Computed values

Measurements on unstrained GeO2 (P42/mnm) find a static permittivity of 14.5 (single crystal, in the basal plane, infrared reflectance).
Q: What does DFT (PBEsol) give for α-quartz GeO2 in No. 154 ((0001) in-plane biaxial strain of +3%, no out-of-plane cell relaxation)?
A: The low-frequency dielectric constant is 6.2.